Zr2Ag3 [I4/mmm] was studied in r2SCAN, where its lattice constant a equals 3.367 Å and its lattice constant c equals 17.34 Å.

Within r2SCAN+SOC, neutral V_B in orthorhombic Ni5YB2 [Immm] (vs. pure elements, 32 atoms/cell) is found to have a formation energy of 1.93 eV.

Within r2SCAN, Cd_Ag in tetragonal AgPd2Sc [P4/mmm] (substitution level 1/8) is found to have a density of states within about 0.4 eV of the Fermi level of 0.587 states/eV per atom.

A15 SnMo3 was studied in r2SCAN+D3(BJ)-ATM, where its density of states within about 0.4 eV of the Fermi level equals 0.548 states/eV per atom.

The (010) surface of MoGaO3 [C2/c] (9.1 Å film) was studied in PBEsol (remark: not the ground state; doubtful: the cell's symmetry or starting geometry may have kept it from a lower structure), where its ionization potential equals 4.47 eV.

monoclinic W2FeLiO8 [C2/c] was studied in r2SCAN (remark: not the ground state), where its largest spin moment on one atom equals 4.032 μB. As measured, it has an ordered moment of 4.2 μB (for Fe, give or take 0.1, the amplitude of a nearly circular cycloid, at 5 K, by neutron diffraction, on a powder).

Within HSE06+D3(BJ), neutral V_Se (next to 2 Ti and 1 Zr) in monoclinic Sn2TiZr2Se10 [C2/m] (30-atom simulation cell) is found to have a calculated widest gap near the Fermi level of 1.014 eV and a calculated gap between filled and empty levels of 0.104 eV.

Within HSE06, the (110) surface of tetragonal AgCs5Br4 [I4/mmm] (7.2 Å thick) is found to have a calculated band gap of 2.55 eV.

hexagonal Pd6SiSb2 [P-62m] was studied in PBEsol, where its volume equals 16.1 Å³/atom.

Within HSE06, the (110) surface of tetragonal CuAgY [I4mm] (5.0 Å thick) (remark: doubtful: it includes the strain energy of another functional's geometry) is found to have a surface energy of 0.96 J/m2.

Within optB86b-vdW, the (001) surface of tetragonal RhIr2 [I41/amd] (17.2 Å thick) is found to have a density of states within about 0.2 eV of the Fermi level of 1.105 states/eV per atom.

The (100) surface of Rb2RuCl4Br2 [I4/mmm] (3.6 Å film) was studied in r2SCAN+SOC, where its ionization potential equals 6.00 eV.

Within SevenNet-0 (machine-learned potential), tetragonal MnAg2SiS4 [I-42m] is found to have a formation energy of -0.42 eV/atom.

Within PBEsol, orthorhombic Hf2Bi4Cu4O8Se3S [Amm2] is found to have a volume of 14.8 Å³/atom.

Within r2SCAN, a neutral Nb vacancy in Nb2V3Al [R-3m] (24-atom cell) is found to have a mean outward shift of the defect site's first shell of neighbours of 0.048 Å and a largest shift of a host atom of 0.095 Å.

monoclinic TaNb3Zr2Ge4 [Pm] was studied in MS-PBEl (remark: doubtful: it includes the strain energy of another functional's geometry), where its energy of mixing from Zr5TaGe4 and Nb5TaGe4 in the P4/m structure equals -6.275 meV/atom.

The (010) surface of Sr2Bi2O2Te3 [C2/m] (8.5 Å film) was studied in r2SCAN+D4, where its ionization potential equals 4.41 eV.

A film, in (101) orientation, of Zn3TiZr2 (~12 Å slab cut parallel to {310} of the cubic parent structure, with Cu occupying the outermost Zn sites) was studied in r2SCAN (remark: doubtful: the cells may be in different spin or electronic states, so their differences needn't come from the stated change), where its magnetic moment equals 0.28 μB/atom.

P substituting for S (site 2 of 3) in Zr2TiS6 [P-3m1] (1 in 24) was studied in rVV10, where its calculated gap between filled and empty levels equals 0.000 eV.

Within PBEsol, ZrTeSe [Cm] is found to have a volume of 23.3 Å³/atom.

TiVSn2S8 [P2/m] was studied in PBEsol+DMFT, where its largest lasting moment of a d shell in the paramagnet equals 0.882 μB, its largest instantaneous moment of a d shell equals 1.868 μB and its mass enhancement of the quasiparticles equals 1.723.

Neutral C_i in tetragonal AlPt2CaSi [P4/nmm] (30-atom simulation cell) was studied in HSE06, where its density of states within about 0.4 eV of the Fermi level equals 0.317 states/eV per atom.

Within PBEsol, cubic CuPdLaCa [F-43m] is found to have a density of states within about 0.4 eV of the Fermi level of 0.628 states/eV per atom.

A neutral Hf interstitial in Hf3AlCN [P-3m1] (48-atom cell) was studied in HSE06, where its density of states within about 0.4 eV of the Fermi level equals 0.277 states/eV per atom.